First-principles data

Q: What does PBE give for Re3FeAs10 (space group P-1)?
A: The largest spin moment on one atom is 0.950 μB.

Q: What does r²SCAN give for manganese metatitanate-II ((0001)-plane biaxial strain: -2.25%)?
A: The largest spin moment on one atom is 4.288 μB.
In the lab, unstrained MnTiO3 (R3c) shows an ordered moment of 3.9 μB (for Mn, at 2 K, by neutron diffraction).

Q: What does PBE0 give for CsVMo2O8 (space group P-3m1)?
A: The largest spin moment on one atom is 1.732 μB.

Task: estimate the PBE+U result for Ba2Cr2MnO8 (space group C2/m).
Answer: largest spin moment on one atom 3.160 μB

Task: estimate the PBE result for Sc2Mn12P7 (space group P-6).
Answer: largest spin moment on one atom 2.410 μB

Q: What does r²SCAN give for Tl2NiFeF7 (space group Imma)?
A: The largest spin moment on one atom is 4.250 μB.

Q: What does r²SCAN give for nickelous oxide (space group R-3m) ((0001)-plane biaxial strain: +3%)?
A: The largest spin moment on one atom is 1.573 μB.
As measured, unstrained NiO (rhombohedral, R-3m) has an ordered moment of 2 μB (for Ni, neutron diffraction).

Task: estimate the PBE result for VCo2Pd (space group R-3m).
Answer: largest spin moment on one atom 0.890 μB

Q: What does PBE give for manganochromite (manganese(II) chromite)?
A: The largest spin moment on one atom is 3.807 μB.

Q: What does PBEsol give for cobalt monogermanide (space group Pm-3m) (in the CoFe lattice)?
A: The largest spin moment on one atom is 0.499 μB, the shear modulus (Hill average) is 26.07 GPa, the Young's modulus (Hill average) is 75.67 GPa and the Poisson's ratio (Hill average) is 0.451.

Q: What does PBE+U give for CaCr2Ga2O7 (space group C2/c)?
A: The largest spin moment on one atom is 2.940 μB.

Q: What does B3LYP give for SrMnBi2 (space group I-4m2) (+2.25% strain along [110], no Poisson relaxation)?
A: The largest spin moment on one atom is 4.165 μB.
Measurements on SrMnBi2 (I4/mmm) find an ordered moment of 3.75 μB (for Mn, at 10 K, by neutron diffraction, on a single crystal).

Task: estimate the LDA result for ilmenite-type manganese metagermanate (space group R-3).
Answer: largest spin moment on one atom 4.317 μB
As measured, it has an ordered moment of 4.6 μB (for Mn, 4.2 K, time-of-flight neutron powder diffraction).

Q: What does r²SCAN give for Na2Cu2TeO6 (space group C2/m)?
A: The largest spin moment on one atom is 0.650 μB.

Task: estimate the r²SCAN result for Fe2SO4 (space group P21/c).
Answer: largest spin moment on one atom 3.630 μB

Task: estimate the HSEsol result for LaY2TiO6 (space group P3m1).
Answer: largest spin moment on one atom 0.689 μB

Q: What does PBE+U give for NaV2O5 (space group Pmn2_1)?
A: The largest spin moment on one atom is 1.010 μB.

Q: What does rSCAN give for huntite-type LaFe3B4O12 ((0001)-plane biaxial strain: +1.5%) (remark: not the ground state)?
A: The largest spin moment on one atom is 4.184 μB.

Task: estimate the PBE+U result for Ba2Sr2Mn2O7 (space group P2_1/c).
Answer: largest spin moment on one atom 3.810 μB

Task: estimate the r2SCAN+rVV10 result for chromium sesquioxide (space group R-3c) ((10-10)-plane biaxial strain: +1%).
Answer: largest spin moment on one atom 2.799 μB
In the lab, unstrained Cr2O3 (corundum, R-3c) shows an ordered moment of 2.76 μB (for Cr).

Q: What does r²SCAN give for RbNiMo2O8 (space group P-3m1)?
A: The largest spin moment on one atom is 1.240 μB.

Task: estimate the PBE+U result for Mn2Ti2O7 (space group C2/m).
Answer: largest spin moment on one atom 3.850 μB

Q: What does LDA give for MnC2O6 (space group P2_1/c) ((001)-plane biaxial strain: +2.4%)?
A: The largest spin moment on one atom is 2.774 μB.

Q: What does PBE+U give for Pd2CoF6 (space group P4_2/mnm)?
A: The largest spin moment on one atom is 2.710 μB.

Task: estimate the BLYP+U result for SbFeO2F2 (space group C2/c).
Answer: largest spin moment on one atom 4.387 μB

Task: estimate the PBE result for α-manganous sulfate (uniaxially strained by +0.8% along [010]).
Answer: largest spin moment on one atom 4.545 μB, energy relative to the unstrained cell 0.100 meV/atom and uniaxial stress, positive in tension 0.608 GPa
When unstrained MnSO4 (orthorhombic, Cmcm) is measured, the ordered moment is 4.8 μB (for Mn, 4.2 K).

Q: What does PBEsol give for ordered Na0.5Li0.5FeF3 (space group Amm2) (uniaxially strained by +1% along [001])?
A: The largest spin moment on one atom is 3.417 μB, the energy relative to the unstrained cell is 0.273 meV/atom and the uniaxial stress, positive in tension is 0.817 GPa.

Q: What does r²SCAN give for Cs3Mn2O4 (space group Fddd)?
A: The largest spin moment on one atom is 4.180 μB.

Task: estimate the PBE+U result for Gd2Ni3In9 (space group Cmcm).
Answer: largest spin moment on one atom 6.990 μB

Task: estimate the PBE result for a sheet of CoC2N2S2 (+3% biaxial strain in its plane).
Answer: largest spin moment on one atom 0.779 μB

Q: What does r²SCAN give for Na2Ti3CrO9 (space group C2/m)?
A: The largest spin moment on one atom is 2.080 μB.

Task: estimate the AM05 result for elemental iron (space group Fm-3m) (remark: doubtful).
Answer: largest spin moment on one atom 0.341 μB
Experimentally, Fe (γ (fcc)) has an ordered moment of 0.7 μB (for Fe, precipitates in fcc copper, 1.5-4.6 K, neutron diffraction).